First-principles data

Task: estimate the PBEsol result for trigonal AlCoCu₂ (space group P3̄m1, #164) (-0.75% uniaxial deformation along [0001]).
Answer: average DOS within approximately ±0.4 eV of the Fermi level 0.713 states/eV per atom and maximum local spin moment 1.740 μB

Q: What does SevenNet-0 (machine-learned potential) give for hexagonal Hf₅Ta (space group P6̄2m, #189) (remark: doubtful: it relaxed to a cell whose proportions differ from the given one's by over 8%)?
A: The E_form is 0.06 eV per atom.

Task: estimate the r²SCAN result for cubic AgYCs₂F₆ (space group Fm3̄m, #225).
Answer: hole conductivity effective mass (directional harmonic mean) 2.650 m_0

Q: What does PBE+U give for CaF2 (space group P42/mnm)?
A: The total (electronic + ionic) dielectric constant is 6.6.
Experiment gives CaF2 (fluorite, Fm-3m) a static permittivity of 6.7 (at 640 kHz).

Q: What does PBEsol give for Ta5NbC6 (space group Pmmm) (+1.5% biaxial strain in the (001) plane, other dimensions held)?
A: The mean NN distance is 2.233 Å, the smallest first-neighbour distance of tantalum is 2.227 Å and the first-shell Ta bond distance (max.) is 2.255 Å.

Q: What does SevenNet-0 (machine-learned potential) give for trigonal Sn₃STe₂ (space group P3̄m1, #164) (-1% uniaxial deformation along [0001])?
A: The strain energy is 0.234 meV per atom and the σ_uniaxial (tensile > 0) is -0.232 GPa.

Q: What does PET-OMat-S (machine-learned potential) give for monoclinic Ca₃BaO₄ (space group C2/m, #12) (-0.75% (010) biaxial strain)?
A: The volume is 16.0 Å³/atom.

Task: estimate the PBE+U result for brookite TiO2 (space group Pbca) (-1.5% uniaxial strain along [010]).
Answer: calculated direct gap E_g,dir 2.646 eV
Experimentally, unstrained TiO2 (brookite, Pbca) has a band gap of 3.0 eV.

Task: estimate the r²SCAN result for Ga5AlP5Sb (space group P3m1).
Answer: bulk modulus K 80 GPa

Task: estimate the PBEsol result for tetragonal Hg₂SeTe (space group P4̄m2, #115) (remark: doubtful).
Answer: elastic tensor component C44 18.17 GPa, Poisson's ratio from the Hill-averaged bulk and shear moduli 0.376, v_L (polycrystal) 2.813 km/s, shear sound speed (polycrystalline) 1.253 km/s and Debye temperature (elastic) 132.9 K

Q: What does PBEsol give for CuCd4P3 (space group P-6m2) (at 1 GPa)?
A: The volume is 19.4 Å³/atom.

Q: What does r²SCAN give for tetragonal ScYN₂ (space group P4/mmm, #123) (+2% uniaxial deformation along [110])?
A: The volume is 13.3 Å³/atom.

Q: What does MACE-MPA-0 (machine-learned potential) give for orthorhombic Mo₂W (space group Fmmm, #69)?
A: The E_form is 0.00 eV per atom.

Task: estimate the MACE-MPA-0 (machine-learned potential) result for monoclinic Hf₂ThO₆ (space group C2/m, #12) (remark: without LO-TO splitting).
Answer: highest optical phonon frequency at Γ 669 cm⁻¹

Task: estimate the rev-vdW-DF2 result for orthorhombic Ga₂B₂N₃As (space group Pmm2, #25).
Answer: volume 14.1 Å³/atom

Task: estimate the PBE+D3(BJ) result for rocksalt BaTe (space group Fm3̄m, #225) (-1.5% uniaxial deformation along [111]).
Answer: volume 42.2 Å³/atom
When unstrained BaTe (Fm-3m) is measured, the volume is 42.62 Å³/atom (diffraction).